Simulation summary

formula, space group, method, result, lab value
NaAg₂, Fd-3m, r2SCAN meta-GGA, volume 21 Å^3/atom, volume 20.72 Å³/atom (diffraction)
CsPd₂H, Fd-3m, r2SCAN meta-GGA, total magnetic moment per atom 0.0 Bohr magnetons per atom, -